{"compound": "B1 RbBr", "method": "DFT-LDA", "V/N [Å^3/atom]": 37.1, "experiment": "volume = 40.65 Å³/atom (diffraction)"}
{"compound": "rhombohedral Bi2Se3", "space_group": "R-3m", "method": "PET-MAD-S 1.6+D3(BJ) (machine-learned potential)", "V/N [Å^3/atom]": 28.8, "experiment": "volume = 28.38 Å³/atom (diffraction)"}